Computed values

[DFT (PBEsol)] Ru2ThGe2 [I4/mmm], (1 0 0) slab, 6.4 Å film: workfunction = 4.20 eV
[DFT (PBEsol)] Hf3C2N [I4/mmm], (110) surface, 9.1 Å film: workfunction = 3.37 eV
[PW91] IrRu [R-3m], (11-20) slab, 5.4 Å film: workfunction = 4.64 eV
[DFT (PBE)] Si, 2D sheet (remark: doubtful): workfunction = 4.59 eV
[DFT (PBEsol)] Ir2CeP2 [P4/nmm], (1 0 0) slab, 8.2 Å film: workfunction = 4.09 eV
[DFT (PBEsol)] Co3MgO4 [C2/m], (1 0 0) slab, 9.5 Å film (remark: not the ground state): workfunction = 4.13 eV
[DFT-LDA] PdMg3 [Pm-3m], (111) surface, 4.8 Å film: workfunction = 3.48 eV
[optB88-vdW] NiPtFe2 [Pmmm], (1 1 0) slab, 8.5 Å film: workfunction = 4.94 eV
[rev-vdW-DF2] rock-salt InP [Fm-3m], (110) surface, 7.7 Å film: workfunction = 4.95 eV; vs lab value: InP (F-43m): work function = 4.65 eV ((110) face)
[MS2] HfGe2 [Cmcm], (0 0 1) slab, 9.4 Å film: workfunction = 4.24 eV
[DFT (PBE)] B2 HfRu [Pm-3m], (110) surface, 6.8 Å film: workfunction = 4.39 eV
[DFT-LDA] EuGe2-type CaSi2, (11-20) slab, 3.9 Å film: workfunction = 4.37 eV
[rev-vdW-DF2] Fe2SSe [P4mm], 2D sheet, 3 layers (remark: doubtful): workfunction = 5.00 eV
[DFT (PBEsol)] Co2MoTa3 [Fmm2], (1 1 0) slab, 4.2 Å film: workfunction = 4.22 eV
[r2SCAN meta-GGA] Nb2MoSi6 [C222], (001) surface, 13.1 Å film: workfunction = 3.87 eV
[DFT-LDA] PtHfSe2Te2 [Pm], 2D sheet, 2 layers (remark: doubtful): workfunction = 5.30 eV
[DFT (PBEsol)] MnCuAs [P4/nmm], (1 0 0) slab, 7.1 Å film (remark: not the ground state): workfunction = 4.47 eV
[DFT (PBEsol)] Al2NP [R-3m], (11-20) surface, 4.7 Å film: workfunction = 4.82 eV
[DFT (PBE)] GeSb2Se2Te2, I substitutional on Te (ITe) (3-fold site) in a sheet, 1 in 8 (remark: doubtful): workfunction = 4.71 eV
[PW91] TiIrSi2 [Pmn21], (100) surface, 5.9 Å film: workfunction = 4.49 eV
[revPBE+D3(BJ)] Bi2Ca [Cmcm], (0 0 1) slab, 6.8 Å film: workfunction = 3.79 eV
[DFT (PBE)] HfTiSi4 [Amm2], (010) surface, 7.2 Å film: workfunction = 4.58 eV
[DFT (PBEsol)] IrO2, thin (100)-oriented layer, about 11 Å thick: workfunction = 6.14 eV
[DFT (PBE)] Ru2N [R-3m], (11-20) surface, 5.5 Å film: workfunction = 5.56 eV
[DFT (PBE)] Mo5Ta [Cmmm], (0 1 0) slab, 6.7 Å film: workfunction = 4.65 eV
[r2SCAN meta-GGA] Ni2KSe2 [I4/mmm], (1 0 0) slab, 3.9 Å film: workfunction = 4.44 eV
[r2SCAN meta-GGA] CrSi [P2_13], (0 0 1) slab, 11.4 Å film (remark: doubtful): workfunction = 4.42 eV; vs lab value: CrSi (P213): work function = 3.47 eV (298 K)
[DFT (PBEsol)] Ta3Ge4Si2 [C2], (0 0 1) slab, 13.4 Å film: workfunction = 4.37 eV
[DFT (PBE)] In, thin (10-11)-oriented layer, about 12 Å thick, with Sn for the outermost In: workfunction = 4.13 eV
[AM05] CoMnVSc [P4mm], (1 1 0) slab, 8.3 Å film (remark: doubtful): workfunction = 3.53 eV
[DFT (PBE)] beta-FeB [Pnma], (0 0 1) slab, 4.0 Å film: workfunction = 4.77 eV; vs lab value: FeB (Pnma): work function = 3.6 eV
[optB88-vdW] IrNiSi2 [Pmn21], (100) surface, 12.2 Å film: workfunction = 5.13 eV